Within r2SCAN+D3(BJ), CuI in P3m1 (-2% biaxial strain in the (0001) plane) is found to have a lattice constant a of 4.015 Å, a length of lattice vector c of 21.72 Å, a ρ_calc of 6.258 g/cm^3, a mean nearest-neighbour distance of 2.586 Å, a shortest bond length from I to its first coordination sphere of 2.585 Å and a d_max from I to its first coordination shell of 2.648 Å. When unstrained CuI (F-43m) is measured, the density is 5.62 g/cm³ (288 to 298 K).
ZnIn2Te4 in I-4 was studied in PBE, where its lattice constant a equals 6.249 Å, its length of lattice vector c equals 12.62 Å, its ρ_calc equals 5.428 g/cm^3, its mean nearest-neighbour distance equals 2.742 Å, its shortest bond length from Te to its first coordination sphere equals 2.699 Å and its d_max from Te to its first coordination shell equals 2.852 Å. In the lab, ZnIn2Te4 (I-4) shows a = 6.122, c = 12.24 Å (defect chalcopyrite, 298 K) and a density of 5.83 g/cm³ (defect chalcopyrite).
MgSnN2 in P3m1 was studied in PBEsol, where its lattice constant a equals 3.420 Å, its length of lattice vector c equals 5.543 Å, its ρ_calc equals 5.058 g/cm^3, its mean nearest-neighbour distance equals 2.046 Å, its shortest bond length from Mg to its first coordination sphere equals 2.061 Å and its d_max from Mg to its first coordination shell equals 2.142 Å.
Within PBE, SnGe3Si8 in P3m1 (+2% uniaxial strain along [0001]) is found to have a lattice constant a of 3.965 Å, a length of lattice vector c of 19.94 Å, a ρ_calc of 3.433 g/cm^3, a mean nearest-neighbour distance of 2.425 Å, a shortest bond length from Sn to its first coordination sphere of 2.530 Å and a d_max from Sn to its first coordination shell of 2.648 Å.
Within PBEsol, TiPt7Si5Ge3 in Pm is found to have a lattice constant a of 6.048 Å, a lattice constant b of 3.637 Å, a length of lattice vector c of 11.22 Å, a ρ_calc of 11.91 g/cm^3, a mean nearest-neighbour distance of 2.457 Å and a conventional unit-cell parameter β of 90.00 degrees.
Within PBEsol, MnFe2Ni in C2/m (+1% biaxial strain in the (001) plane) (remark: doubtful) is found to have a lattice constant a of 8.244 Å, a lattice constant b of 2.454 Å, a length of lattice vector c of 4.224 Å, a ρ_calc of 8.905 g/cm^3, a mean nearest-neighbour distance of 2.434 Å and a shortest bond length from Ni to its first coordination sphere of 2.442 Å.
Within r2SCAN, LuOs3B2 in P6/mmm is found to have a lattice constant a of 5.490 Å, a length of lattice vector c of 3.012 Å, a ρ_calc of 16.21 g/cm^3, a mean nearest-neighbour distance of 2.324 Å, a shortest bond length from B to its first coordination sphere of 2.186 Å and a d_max from B to its first coordination shell of 2.186 Å. In experiments on it, a = 5.457, c = 3.052 Å (hexagonal CeCo3B2 type).
Within PBEsol, V in Im-3m is found to have a lattice constant a of 2.968 Å, a ρ_calc of 6.472 g/cm^3 and a mean nearest-neighbour distance of 2.570 Å. Experimentally, it has a = 3.025 Å (bcc (A2), 293 K) and a density of 5.96 g/cm³ (bcc, 293 K).
InGa2Al2Sb5 in Imm2 (-2% biaxial strain in the (100) plane) was studied in PBEsol, where its lattice constant a equals 4.459 Å, its lattice constant b equals 4.313 Å, its length of lattice vector c equals 30.41 Å, its ρ_calc equals 5.206 g/cm^3, its mean nearest-neighbour distance equals 2.648 Å and its shortest bond length from Sb to its first coordination sphere equals 2.631 Å.
Within r2SCAN, a free-standing 2D crystal of Bi3SbTe6 (+0.5% uniaxial strain along a shortest lattice vector) is found to have a lattice constant a of 4.390 Å, a lattice constant b of 7.582 Å, a mean nearest-neighbour distance of 3.059 Å, a vertical distance between the top and bottom atoms of 7.508 Å, a shortest bond length from Te to its first coordination sphere of 2.944 Å and a d_max from Te to its first coordination shell of 3.306 Å.
Ni2Cu3Al3 in C2/m was studied in r2SCAN, where its lattice constant a equals 8.552 Å, its lattice constant b equals 3.950 Å, its ρ_calc equals 6.608 g/cm^3, its mean nearest-neighbour distance equals 2.407 Å, its conventional unit-cell parameter β equals 111.3 degrees and its shortest bond length from Ni to its first coordination sphere equals 2.408 Å.
Within PBE, hcp Ag in P63/mmc (-2.4% biaxial strain in the (0001) plane) is found to have a lattice constant a of 2.860 Å, a length of lattice vector c of 4.897 Å, a ρ_calc of 10.32 g/cm^3, a mean nearest-neighbour distance of 2.860 Å, a shortest bond length from Ag to its first coordination sphere of 2.860 Å and a d_max from Ag to its first coordination shell of 2.953 Å. As measured, unstrained Ag (P63/mmc) has a = 2.93, c = 4.79 Å (diffraction). As measured, unstrained Ag (fcc, Fm-3m) has a density of 10.53 g/cm³.
Within rev-vdW-DF2, SnGe3Se3Te in Pm is found to have a lattice constant a of 4.429 Å, a lattice constant b of 4.058 Å, a length of lattice vector c of 11.47 Å, a ρ_calc of 5.649 g/cm^3, a mean nearest-neighbour distance of 2.632 Å and a conventional unit-cell parameter β of 90.85 degrees.
Sr3VO4F in I4/mcm was studied in PBE+U, where its lattice constant a equals 6.837 Å and its length of lattice vector c equals 11.82 Å.
FeCoPdNi in Pmmm (-1.5% uniaxial strain along [010]) was studied in PBEsol, where its lattice constant a equals 3.598 Å, its lattice constant b equals 3.533 Å, its length of lattice vector c equals 3.704 Å, its ρ_calc equals 9.870 g/cm^3, its mean nearest-neighbour distance equals 2.521 Å and its shortest bond length from Pd to its first coordination sphere equals 2.521 Å.
Within PBEsol, VCoSi in Amm2 (-1.5% biaxial strain in the (001) plane) is found to have a lattice constant a of 7.155 Å, a lattice constant b of 4.638 Å, a length of lattice vector c of 8.099 Å, a ρ_calc of 6.819 g/cm^3, a mean nearest-neighbour distance of 2.359 Å and a shortest bond length from Co to its first coordination sphere of 2.217 Å.